Simulation summary

RS-DDH predicts that C6H14Cl2N2O2Zn in P-1 (at 3 GPa) has a calculated smallest direct gap of 7.298 eV.
optPBE-vdW predicts that the sodium platinum sulfide Na2PtS2 in Immm (+1.6% uniaxial strain along [010]) has a directionally averaged hole effective mass (harmonic mean) of 1.233 m₀, an E_strained − E_unstrained of 0.998 meV atom⁻¹ and a uniaxial normal stress (compression negative) of 1.138 GPa.
HSE06 gives the nickel platinum silicide Ni3Pt5Si4 in I-42m (I-42m order with 58% unlike pairs) (remark: doubtful: it includes the strain energy of another functional's geometry) an energy relative to the I-42m ordering with 75% unlike pairs of 23.50 meV atom⁻¹.
In experiments on unstrained Ag2FeSnS4 (I-42m), the volume is 22.57 Å³/atom (diffraction). SevenNet-0 (machine-learned potential) gives Ag2FeSnS4 in Fmm2 (+2% biaxial strain in the (001) plane) a volume per atom of 23 Å³/atom.
PBEsol gives In4Pd4Co4Zr3Hf in P-43m a magnetic moment of 0.2 Bohr magnetons per atom.
PBEsol predicts that intermetallic Sc3Au2Ga in P4/mmm has a formation energy of -0.8 eV per atom.
r²SCAN gives intermetallic ReRh5Ni2 in I4/mmm a magnetic moment of 0.2 Bohr magnetons per atom.
r²SCAN gives intermetallic NiCu6 in C2/m an average DOS within approximately ±0.2 eV of the Fermi level of 0.414 states/eV per atom.